trigonal Ge2(BO3)Br (P321, trigonal) | r2SCAN+rVV10 | volume: 16.5 Å³ per atom
zincblende magnesium sulphide | r2SCAN+rVV10 | volume: 22.5 Å³ per atom [observed: MgS (Fm-3m): volume = 17.61 Å³/atom (diffraction)]
HfTiOs2 (Fm-3m) | r²SCAN | volume: 15.9 Å³ per atom
LiYIn2 (Cmcm) | PBEsol | volume: 22.4 Å³ per atom
tetragonal LiSn2 (I41/amd, tetragonal) | r²SCAN | volume: 23.5 Å³ per atom
orthorhombic lithium indium sulfide | r²SCAN | volume: 22.9 Å³ per atom [observed: volume = 22.43 Å³/atom (diffraction)]
orthorhombic Sc3FeC4 (Immm, orthorhombic) | r²SCAN | volume: 11.2 Å³ per atom [observed: volume = 11.16 Å³/atom (293 K, diffraction)]
CaDyReH6 (F-43m) | r²SCAN | volume: 10.2 Å³ per atom
tetragonal Fe2MnGa (P4/mmm, tetragonal) | r²SCAN | volume: 12.6 Å³ per atom
rhombohedral GaPSe3 (R-3, rhombohedral) | HSE06+D3 | volume: 24.9 Å³ per atom
CaMgPd (Pnma) | r²SCAN | volume: 22.4 Å³ per atom
double perovskite cesium sodium scandium chloride (Fm-3m, cubic) | r2SCAN+rVV10 | volume: 28.2 Å³ per atom
CaMnO3 (R-3c) | r²SCAN | volume: 10.2 Å³ per atom
rhombohedral Ag3O (R-3, rhombohedral) | r²SCAN | volume: 15.3 Å³ per atom [observed: Ag3O (P-31m): volume = 15.16 Å³/atom (diffraction)]
rhombohedral SrZrN2 (R-3m, rhombohedral) | r²SCAN | volume: 14.6 Å³ per atom
monoclinic NaMo2S4 (P2/c, monoclinic) | r²SCAN | volume: 18.5 Å³ per atom
monoclinic NaTi2S4 (P2/m, monoclinic) | r2SCAN+rVV10 | volume: 19.8 Å³ per atom
orthorhombic CsI2F3 (Cmcm, orthorhombic) | r2SCAN+rVV10 | volume: 29.3 Å³ per atom
cubic Li3Cu3Nb2S8 (I213, cubic) | r²SCAN | volume: 23.7 Å³ per atom
tetragonal K2SeBr6 (potassium hexabromoselenate) (P4/mnc, tetragonal) | r2SCAN+rVV10 | volume: 30.7 Å³ per atom [observed: K2SeBr6 (Fm-3m): volume = 30.91 Å³/atom (diffraction)]
monoclinic MgSbSe2I (C2/m, monoclinic) | r2SCAN+rVV10 | volume: 27.6 Å³ per atom
cubic Li3Sn (Fm-3m, cubic) | r²SCAN | volume: 17.7 Å³ per atom
cubic LuRuH3 (Pm-3m, cubic) | r²SCAN | volume: 9.2 Å³ per atom
rhombohedral NaHgF3 (R3c, rhombohedral) | r²SCAN | volume: 14.7 Å³ per atom
CuC4N3 (Pmn21) | r2SCAN+D4 | volume: 14.8 Å³ per atom
rhombohedral Sn2NbS2 (R3m, rhombohedral) | r²SCAN | volume: 22.2 Å³ per atom
BrF3 (Cmc21) | r2SCAN+rVV10 | volume: 14.9 Å³ per atom [observed: volume = 16.07 Å³/atom (diffraction)]
Li2BaCdP2 (P3m1) | r²SCAN | volume: 21.3 Å³ per atom
trigonal Zr3CCl4 (P3m1, trigonal) | vdW-DF3-opt2 | volume: 19.3 Å³ per atom
orthorhombic K2LiBP2 (Immm, orthorhombic) | r2SCAN+rVV10 | volume: 25.3 Å³ per atom
TbFe2B2 (I4/mmm), no spin | r²SCAN | volume: 12.2 Å³ per atom
trigonal PoO2 (polonium dioxide) (P-3m1, trigonal) | r2SCAN+D4 | volume: 15.9 Å³ per atom [observed: PoO2 (Fm-3m): volume = 15.33 Å³/atom (diffraction)]